{"compound": "2H-WTe2", "method": "r²SCANh", "calculated Eg^dir [eV]": 1.457}
{"compound": "2H-SiC", "space_group": "P63mc", "system": "-1.5% (0001) biaxial strain", "method": "GFN1-xTB (tight binding)", "remark": "without LO-TO splitting", "ω_max(Γ) [cm-1]": 723, "measured": "unstrained SiC (3C (zinc blende), F-43m): highest zone-centre phonon 797.5 cm⁻¹ (292 K, FTIR reflectance)"}
{"compound": "α-MnS", "method": "LDA", "remark": "not the ground state", "DOS within ~0.2 eV of EF [states/eV per atom]": 0.834, "avg. Fermi velocity vF [10⁵ m/s]": 5.470, "degree of spin polarisation around EF [%]": -30.58, "maximum site-projected spin moment [μ_B]": 3.214, "measured": "ordered moment 5 μB (α, for Mn, low temperature, neutron diffraction)"}
{"compound": "ordered GaAs0.875P0.125", "space_group": "P3m1", "system": "-2.4% (0001) biaxial strain", "method": "PBEsol", "energy relative to the unstrained structure [meV atom⁻¹]": 14.37, "average in-plane stress (tensile positive) [GPa]": -4.474}
{"compound": "CrTe2", "system": "freestanding sheet, uniaxial strain εxx = +1.6%, x ∥ shortest lattice vector", "method": "PBEsol", "work function Φ [eV]": 5.10}
{"compound": "HgTe", "space_group": "F-43m", "method": "r²SCAN+D3(BJ)", "remark": "without LO-TO splitting", "ω_max(Γ) [cm-1]": 106, "measured": "HgTe (zinc blende, F-43m): highest zone-centre phonon 116 cm⁻¹ (film, 1.5 K, resonant Raman scattering)"}
{"compound": "AlScYN3", "space_group": "P3m1", "method": "PET-MAD-S 1.6 (machine-learned potential)", "ΔHf [eV per atom]": -1.74}
{"compound": "Ni2PdCoSi8", "space_group": "Cm", "method": "PET-OMat-S (machine-learned potential)", "Voigt–Reuss–Hill shear modulus [GPa]": 36.25, "modulus of elasticity (Hill average) [GPa]": 100.4, "Hill-averaged Poisson ratio": 0.385, "polycrystalline P-wave velocity [km/s]": 6.171, "shear sound speed (polycrystalline) [km/s]": 2.669, "θD from elastic constants [K]": 374.3}